Simulation summary

| crystal | symmetry | case | theory | remark | result | experiment |
|---|---|---|---|---|---|---|
| yttrium tin molybdenum oxide Y2SnMoO8 | I-4 | - | DD-RSH-CAM | - | calculated smallest direct gap 5.437 eV | - |
| Ba2CaS3 | P-3m1 | - | PET-OMat-S (machine-learned potential) | - | direction-averaged lattice contribution to the thermal conductivity at 300 K 2.875 W/m-K; in-plane (⊥ c) lattice thermal conductivity at 300 K 3.030 W/m-K; κph ∥ c at 300 K 2.566 W/m-K; κl,avg (300 K, no isotope scattering) 2.889 W/m-K | - |
| NaGeSb | P3m1 | - | WC | - | enthalpy of formation -0.19 eV atom⁻¹ | - |
| titanium tantalum aluminum carbide TiTaAlC | P-6m2 | - | r²SCAN | - | crystal density 7.941 g/cm^3; average nearest-neighbor distance ⟨dNN⟩ 2.311 Å; a 3.056 Å; c-axis length 13.85 Å; minimum nearest-neighbour distance for Al 2.855 Å | - |
| hafnium gallium carbide Hf2GaC | R3m | - | r²SCAN | - | density of states within about 0.2 eV of the Fermi energy 0.241 states/eV per atom; average band velocity magnitude at EF 6.427 10⁵ m/s; directionally averaged bare plasma frequency 4.157 eV; ωp (basal plane) 4.950 eV; c-axis unscreened plasma energy 1.685 eV; ⟨ρλ⟩ (orientational average) 20.37 10⁻¹⁶ Ω m² | - |
| Ba3MgO | Pm-3m | +1% biaxial strain in the (001) plane | HSE06 | - | average volume per atom 35.2 Å³ per atom | - |
| Ti2Pt2Cu2InAl | P-4m2 | - | BEEF-vdW | - | average volume per atom 15.6 Å³ per atom | - |
| In4NP2As | R3m | at 2 GPa | v2-sregTM | - | density of states within about 0.2 eV of the Fermi energy 0.071 states/eV per atom | - |
| In2AlBAs4 | Amm2 | - | vdW-DF3-opt1 | without LO-TO splitting | top zone-centre optical mode 522 1/cm | - |
| Cd2Sn2NAs3 | C2 | - | HSE06 | - | enthalpy of formation -0.02 eV atom⁻¹ | - |
| AgSc2AsSe2 | I-4m2 | uniaxial strain ∥ [100]: +3% | GGA-PBEsol | - | calculated smallest direct gap 1.370 eV | - |
| silver arsenide Ag3As11 | Cm | (001) in-plane biaxial strain of +1% | MACE-MPA-0 (machine-learned potential) | without LO-TO splitting | top zone-centre optical mode 237 1/cm | - |
| molybdenum zinc indium fluoride MoZnInF6 | P312 | - | PET-OMat-S (machine-learned potential) | - | Voigt–Reuss–Hill shear modulus 10.04 GPa; Young's modulus (Voigt–Reuss–Hill average) 27.29 GPa; second-order elastic constant C11 64.56 GPa; second-order elastic constant C12 38.67 GPa; second-order elastic constant C13 21.83 GPa; second-order elastic constant C33 30.38 GPa | - |
| Na2PbOTe | P4/mmm | - | GGA-PBEsol | - | enthalpy of formation -1.00 eV atom⁻¹ | - |
| tetragonal GeO2 | - | applied [001]–[100] shear of +1.5% | GLLB-SC | - | calculated smallest direct gap 3.568 eV | unstrained GeO2 (rutile, P42/mnm): band gap = 4.68 eV |
| AuGeAs2 | C2/m | (100) in-plane biaxial strain of +1% | r²SCAN | - | a 11.29 Å; unit-cell parameter b 3.699 Å; c-axis length 4.187 Å; crystal density 8.477 g/cm^3; average nearest-neighbor distance ⟨dNN⟩ 2.566 Å; smallest first-neighbour distance of gold 2.543 Å | - |
| RuRhGa2 intermetallic | P4/mmm | - | GGA-PBEsol | - | resistivity ρ at 300 K 6.3 μΩ cm | - |
| KAgF2 | P63/mmc | +3% biaxial strain in the (11-20) plane | HSE06+BSE | - | ground-state direct-exciton binding energy 1.765 eV | - |
| Pb5Hg2S6Se | Imm2 | - | AM05 | doubtful: it includes the strain energy of another functional's geometry | enthalpy of formation -0.24 eV atom⁻¹ | - |
| Ta3Fe3Ni3Al2Ga | Imm2 | - | optB86b-vdW | doubtful: it includes the strain energy of another functional's geometry | enthalpy of formation -0.36 eV atom⁻¹ | - |
| Co2Fe3 intermetallic | C2/m | - | r²SCAN | - | smallest first-neighbour distance of iron 2.444 Å; distance from iron to the furthest atom in its first coordination sphere 2.482 Å | - |
| Ba3Mg3AsN2H3 | R3 | - | TM | - | calculated smallest direct gap 1.382 eV | - |
| Ag2HgBr2I2 | P1 | (010) in-plane biaxial strain of +0.75% | GGA-PBEsol | without LO-TO splitting | top zone-centre optical mode 146 1/cm | - |
| TaPd2 intermetallic | Immm | uniaxial strain ∥ [001]: -0.75% | OFR2 | - | average volume per atom 15.3 Å³ per atom | unstrained TaPd2 (Immm): volume = 15.36 Å³/atom (diffraction) |